1. Ti3HfCN (No. 38), ε_[100] = -3%, uniaxial: DFT-PBEsol longest C bond length in the first coordination shell 2.218 Å, average lateral strain 0.678 %
2. Bi2FeAlO6 (R3), +6.75% shear strain between [1-100] and [0001]: DFT-PBEsol nearest-neighbor distance averaged over all atoms 1.975 Å, shortest Fe–neighbor distance in the first coordination shell 1.927 Å, longest Fe bond length in the first coordination shell 2.297 Å
3. W2NbTaO8 (No. 35), (010) in-plane biaxial strain of +2%: DFT-PBEsol (remark: doubtful: the cells may differ in a second way, such as a distortion that only some of them made, so their differences needn't come from the stated change) near-Fermi-level density of states (DOS, window half-width ≈ 0.4 eV) 0.353 states/eV per atom, E_strained − E_unstrained 22.45 meV/atom, average in-plane normal stress (+ tensile, − compressive) 9.723 GPa
4. WGePbO6 (P2), at 1 GPa: HSE06@PBE calculated band gap 4.79 eV
5. MnNbSi (No. 189): DFT (LDA) near-Fermi-level density of states (DOS, window half-width ≈ 0.2 eV) 0.770 states/eV per atom, spin polarisation in the vicinity of the Fermi level 28.51 %, largest local spin magnetic moment μ_spin 0.534 Bohr magnetons
6. W4Ta (No. 12), (001) in-plane biaxial strain of -2.4%: PET-OMat-S (machine-learned potential) atomic volume 16.1 Å^3/atom
7. RuCoSn2 (P21), +0.5% biaxial strain in the (010) plane: DFT-PBE (remark: doubtful) near-Fermi-level density of states (DOS, window half-width ≈ 0.2 eV) 0.513 states/eV per atom, spin polarisation in the vicinity of the Fermi level -47.89 %
8. MoTaO4 (No. 14): DFT-PBE a-axis lattice constant 5.113 Å, cell length b 5.074 Å, c 5.078 Å, density 8.598 g/cc, nearest-neighbor distance averaged over all atoms 2.027 Å, β (conventional cell) 91.94 deg
9. Ga2Pd2Sr (No. 139): DFT (LDA) (remark: doubtful: it relaxed to a cell whose proportions differ from the given one's by over 8%) near-Fermi-level density of states (DOS, window half-width ≈ 0.2 eV) 0.581 states/eV per atom
10. PbMgO3 (No. 161): DFT-PBE formation energy from the elements -1.62 eV per atom
11. BaLaRu2O6 (Fm-3m): DFT-PBE formation energy from the elements -1.89 eV per atom
12. Cu2Sc (No. 139), +1.6% biaxial (001) strain at constant perpendicular cell length: DFT-PBE calculated band gap 0.00 eV
13. Hf2TiNbN4 (Imma), Imma order with 46% unlike pairs: DFT (r2SCAN) density 10.57 g/cc, nearest-neighbor distance averaged over all atoms 2.203 Å, a-axis lattice constant 6.251 Å, cell length b 6.280 Å, c 8.864 Å
14. L10 CuAu (P4/mmm): PET-MAD-S 1.6 (machine-learned potential) atomic volume 14.6 Å^3/atom [observed: volume = 14.39 Å³/atom (diffraction)]
15. half-Heusler NiYSb: DFT (r2SCAN) calculated band gap 0.41 eV
16. Ag2AlBZrO6 (No. 160): DFT-PBEsol atomic volume 12.6 Å^3/atom
17. L12 NbRu3 (Pm-3m), at 5 GPa: DFT-PBEsol calculated band gap 0.00 eV [observed: NbRu3 (phase not stated) at ambient pressure: band gap = 0 eV (a metal, no gap)]
18. GeSc3SbSe7 (No. 156): rev-vdW-DF2 formation energy from the elements -1.15 eV per atom
19. 3C-silicon carbide, ε_[110] = -0.75%, uniaxial: DFT-PBE harmonic mean of the directional hole effective masses 0.490 mₑ, E_strained − E_unstrained 1.004 meV/atom, longitudinal stress in uniaxial tension (+) or compression (−) -3.436 GPa [observed: unstrained SiC (3C, F-43m): hole mass = 0.45 m_e]
20. PdCo (No. 166), at 1.5 GPa: DFT (r2SCAN) near-Fermi-level density of states (DOS, window half-width ≈ 0.2 eV) 0.988 states/eV per atom, ⟨v_F⟩ 3.912 10⁵ m/s, spin polarisation in the vicinity of the Fermi level -74.57 %, largest local spin magnetic moment μ_spin 2.059 Bohr magnetons [observed: PdCo (phase not stated) at ambient pressure: ordered moment = 2 μB (for Co, neutron diffraction)]
21. GaTi6As (No. 187), (0001) in-plane biaxial strain of -2%: DFT-PBEsol atomic volume 15.1 Å^3/atom
22. GaIn2Se2S2 (No. 156), at 4 GPa: PBE+D3(BJ) atomic volume 23.4 Å^3/atom
23. Co2FeTe4 (No. 12), at 5 GPa: r2SCAN+rVV10 near-Fermi-level density of states (DOS, window half-width ≈ 0.2 eV) 0.328 states/eV per atom, spin polarisation in the vicinity of the Fermi level 4.81 %, largest local spin magnetic moment μ_spin 2.369 Bohr magnetons
24. cubic zirconia: DFT-PBEsol average electron effective mass 0.76 mₑ